Task: estimate the r²SCAN's bands with HSE06's correction to the gap (with spin-orbit coupling) result for ZrSnO4 (space group Cmmm) (temperature: 300, carriers: electrons, doping: 19).
Answer: calculated band gap including spin-orbit coupling 3.97 eV

Experimentally, NaBiO3 (R-3) has a band gap of 2.6 eV.
Task: estimate the r²SCAN's bands with HSE06's correction to the gap (with spin-orbit coupling) result for ilmenite NaBiO3 (space group R-3) (temperature: 600, carriers: holes, doping: 19).
Answer: calculated band gap including spin-orbit coupling 2.81 eV

Task: estimate the r2SCAN meta-GGA result for Bi2AsS2 (space group C2/m) (temperature: 600, carriers: electrons, doping: 19).
Answer: calculated band gap including spin-orbit coupling 0.05 eV

Q: What does r²SCAN+U give for Sr12Mn6O23 (space group P-1)?
A: The calculated band gap including spin-orbit coupling is 0.87 eV.

As measured, Tl2GeS3 (P-1) has a band gap of 2.3 eV.
Task: estimate the r²SCAN's bands with HSE06's correction to the gap (with spin-orbit coupling) result for Tl2GeS3 (space group P-1) (temperature: 600, carriers: holes, doping: 19).
Answer: calculated band gap including spin-orbit coupling 2.53 eV

Q: What does r²SCAN's bands with HSE06's correction to the gap (with spin-orbit coupling) give for magnesium germanium arsenide (space group I-42d) (temperature: 900, carriers: electrons, doping: 19)?
A: The calculated band gap including spin-orbit coupling is 1.52 eV.

Task: estimate the HSE06 hybrid DFT result for Ca4Ti3SnSi4O20 (space group P-1).
Answer: calculated band gap including spin-orbit coupling 4.95 eV

Q: What does derived from HSE06 and from r²SCAN's bands fitted to HSE06's (with spin-orbit coupling) give for Cd3BeTe4 (space group P-43m)?
A: The calculated band gap including spin-orbit coupling is 1.80 eV.

Q: What does HSE06 hybrid DFT give for LiSr4CuO4(CO3)2 (space group Amm2)?
A: The calculated band gap including spin-orbit coupling is 2.73 eV.

Q: What does derived from HSE06 and from r²SCAN's bands fitted to HSE06's (with spin-orbit coupling) give for AgCdGaTe3 (space group Cc) (temperature: 300, bands: hse06, carriers: electrons, doping: 19)?
A: The calculated band gap including spin-orbit coupling is 0.92 eV.

Q: What does r²SCAN's bands with HSE06's correction to the gap (with spin-orbit coupling) give for Ag2MgGeTe4 (space group I-4) (temperature: 900, carriers: electrons, doping: 19)?
A: The calculated band gap including spin-orbit coupling is 0.92 eV.

Q: What does r²SCAN's bands with HSE06's correction to the gap (with spin-orbit coupling) give for Al8SbAs7 (space group F-43m) (temperature: 600, carriers: electrons, doping: 19)?
A: The calculated band gap including spin-orbit coupling is 1.53 eV.

Task: estimate the r²SCAN's bands with HSE06's correction to the gap (with spin-orbit coupling) result for LaRhTeO6 (space group P-31c) (temperature: 600, carriers: electrons, doping: 19).
Answer: calculated band gap including spin-orbit coupling 4.11 eV

Q: What does r²SCAN's bands with HSE06+D3's correction to the gap (with spin-orbit coupling) give for CdInAlTe4 (space group I-4) (temperature: 900, carriers: electrons, doping: 19)?
A: The calculated band gap including spin-orbit coupling is 1.76 eV.

As measured, K2ZnTe2 (Ibam) has a band gap of 3.0 eV (powder, optical).
Q: What does r²SCAN's bands with HSE06's correction to the gap (with spin-orbit coupling) give for K2ZnTe2 (space group Ibam) (temperature: 600, carriers: electrons, doping: 19)?
A: The calculated band gap including spin-orbit coupling is 2.70 eV.

Task: estimate the r2SCAN meta-GGA result for Ga4GeSb2Te (space group I-42m) (temperature: 600, carriers: electrons, doping: 19).
Answer: calculated band gap including spin-orbit coupling 0.35 eV

Q: What does derived from HSE06 and from r²SCAN's bands fitted to HSE06's (with spin-orbit coupling) give for Sc2SeS2 (space group Fddd) (temperature: 300, bands: hse06, carriers: holes, doping: 19)?
A: The calculated band gap including spin-orbit coupling is 1.55 eV.

Q: What does r²SCAN's bands with HSE06's correction to the gap (with spin-orbit coupling) give for sodium tetrachloroindate (space group P2/c) (temperature: 300, carriers: electrons, doping: 19)?
A: The calculated band gap including spin-orbit coupling is 4.45 eV.